First-principles data

When the (110) facet of zinc blende AlN (film 9.3 angstroms in thickness) is calculated with DFT-PBEsol, the CBM depth below vacuum is 3.14 eV. Experiment gives AlN (P63mc) an electron affinity of 1.9 eV.
We ran DFT-HSE06 on the (110) facet of chalcopyrite CuGaSe₂ (film 7.9 angstroms in thickness) and found that its CBM depth below vacuum is 3.71 eV. Experiment gives CuGaSe2 (I-42d) an electron affinity of 4 eV.
When Li2MgMn3O8 (R-3m) is calculated with DFT-PBE, the largest local spin magnetic moment μ_spin is 2.466 μB. Measurements on Li2MgMn3O8 (cation-ordered cubic spinel, P4332) find an ordered moment of 3 μB (powder, for Mn, 1.8 K, SQUID magnetisation isotherm up to 7 T).
When ε-GaSe is calculated with PBEsol+D3(BJ) (remark: doubtful: it includes the strain energy of another functional's geometry), the heat of formation is -0.50 eV/atom. Experiment gives it a formation enthalpy of -159 kJ/mol (298 K).
When a Cr(Fe) center in rhombohedral FePd₄ (R-3m) (x_Cr = 25%) is calculated with DFT-PBE (remark: doubtful), the relative change in volume per atom is 0.227 %.
When the (010) surface of Ge2Sb2Te5 (Cm) (6.0 Å film) is calculated with vdW-DF-cx (remark: doubtful: it includes the strain energy of another functional's geometry), the surface energy per unit area is 0.31 J m-2.
When wurtzite ZnTe is calculated with PET-MAD-S 1.6 (machine-learned potential), the cell volume per atom is 28.5 Å³ per atom. Measurements on ZnTe (P63mc) find a volume of 27.59 Å³/atom (diffraction).
When tetragonal GeO₂ (I4₁/amd) is calculated with DFT-PBEsol, the cell volume per atom is 20.8 Å³ per atom. In experiments on GeO2 (P42/mnm), the volume is 9.26 Å³/atom (diffraction).